Simulation summary

monoclinic In2GaAlAs3P [Cm] by HSE06 hybrid DFT => volume 25 Å³/atom
orthorhombic Ba2Sr2AsBiO [Imm2] by vdW-DF3-opt2 => volume 32 Å³/atom
ZrMoSe3Te [P3m1] by BEEF-vdW => volume 26 Å³/atom
LuRu2RhB2 [Cmmm] by r2SCAN meta-GGA => volume 13 Å³/atom
cubic Ni3Al (trinickel aluminide) [Fm-3m] by r2SCAN meta-GGA => volume 11 Å³/atom
CuBiS2 [Pnma], at 4.5 GPa by DFT (PBEsol) => volume 20 Å³/atom; vs observed: CuBiS2 (Pnma) at ambient pressure: volume = 21.81 Å³/atom (diffraction)
orthorhombic WSi2C3 [Imm2], under uniaxial strain of +1.5% in the [001] direction by BEEF-vdW => volume 11 Å³/atom
trigonal Hf2SnS2Se4 [P3m1], -1.5% (0001) biaxial strain by optB86b-vdW => volume 24 Å³/atom
monoclinic ZrTiV10 [C2/m] by r2SCAN+SOC => volume 14 Å³/atom
La3SnO [Pm-3m] by AM05 => volume 25 Å³/atom
tetragonal SrCuIn2Ge [I4mm] by r2SCAN+SOC => volume 23 Å³/atom
tetragonal BaSc2Ag3 [P4/mmm] by HSE06 hybrid DFT => volume 24 Å³/atom
monoclinic Ca2La2Ag2SeS5 [Cm] by SevenNet-0 (machine-learned potential) => volume 25 Å³/atom
Nb6BiSb [Pm-3] by r2SCAN meta-GGA => volume 19 Å³/atom
trigonal Eu2O2Se [P-3m1], under uniaxial strain of -2% in the [11-20] direction by SevenNet-l3i5 (machine-learned potential) => volume 19 Å³/atom
orthorhombic Co6Zn3Si2Ge [Cmmm], +2% (001) biaxial strain by DFT (PBEsol) => volume 11 Å³/atom